cubic lanthanum aluminate (Pm$\bar{3}$m) by SevenNet-l3i5 (machine-learned potential) -> volume 11.1 Å³/atom [expt.: volume 11.08 Å³/atom (diffraction)]
TiTaMo (Imma) by DFT (PBEsol) -> unit-cell parameter a 5.075 Å, lattice parameter b 5.321 Å, c-axis lattice parameter 7.318 Å, theoretical density 10.91 g/cm^3, mean nearest-neighbor separation 2.713 Å, mean bond length at the Ta site for 16-fold coordination 3.077 Å
NiFe (P$\bar{6}$m2) by PW91 -> volume 11.3 Å³/atom [expt.: NiFe (P4/mmm): volume 11.49 Å³/atom (diffraction)]
bismuth telluride (Bi$_2$Te$_3$), two-dimensional (2D) nanosheet, bilayer, parallel stacking, Te over Te by HSE06@PBE -> E$_{vac}$ − E$_{VBM}$ 5.31 eV
Sb2Se2Te, sheet, two layers, parallel, Se over Se by r2SCAN meta-GGA -> computed lowest direct band-gap energy E$_{dir}$ 0.509 eV
ordered In$_{0.5}$Al$_{0.5}$N (P3m1) by RPBE -> computed band gap 1.17 eV [expt.: In0.5Al0.5N (alloy, wurtzite, P63mc): optical gap 2.56 eV (film, sputtered on sapphire, degenerate n-type 10^20-10^21 cm-3, Burstein-Moss shifted)]
2H-CuScO2 (P63/mmc) by HSE06 hybrid DFT -> computed band gap 3.78 eV [expt.: CuScO2 (phase not stated): optical gap 3.3 eV]
Zn2SeS (P3m1), 2 + 2 superlattice by CHGNet 0.3.0 (machine-learned potential) -> volume 21.9 Å³/atom
Zr4CN3 (C2/m) by DFT (PBEsol) -> volume 12.0 Å³/atom
ordered Mg$_{0.25}$Zn$_{0.25}$Cd$_{0.5}$O (P$\bar{4}$m2), superlattice, 1/1 stacking by DFT (PBE) -> conduction-band effective mass 0.13 m_e
HfTiMo$_2$CN$_3$ (P3m1), superlattice, 1/1 stacking by MACE-MPA-0 (machine-learned potential) -> elastic stiffness constant C$_{44}$ 64.70 GPa, highest Γ-point phonon frequency of the simulation cell 567.1 cm⁻¹, Poisson's ratio (Hill) 0.342, longitudinal sound speed in the polycrystalline material 6.960 km s⁻¹, isotropic aggregate V$_S$ 3.414 km s⁻¹, Debye temperature (elastic) 518.7 K
indium monotelluride (InTe), two-dimensional (2D) nanosheet, bilayer, parallel stacking, Te over Te by optB86b-vdW -> computed lowest direct band-gap energy E$_{dir}$ 1.242 eV
WC-type tantalum carbide (P$\bar{6}$m2) by RPBE -> near-Fermi-level density of states (DOS, window half-width ≈ 0.4 eV) 0.757 states/eV per atom
CoNiGeSi (Pm) by DFT (PBEsol) -> computed band gap 0.00 eV
Y2MnNiCo2 (Pmma), 1 + 1 superlattice by MACE-MPA-0 (machine-learned potential) -> bulk modulus B 100 GPa
ordered PdSi$_{0.5}$Ge$_{0.5}$ (Pmc2$_1$), superlattice, 1/1 stacking by DFT (PBEsol) -> mean bond length at the Si site for 8-fold coordination 2.612 Å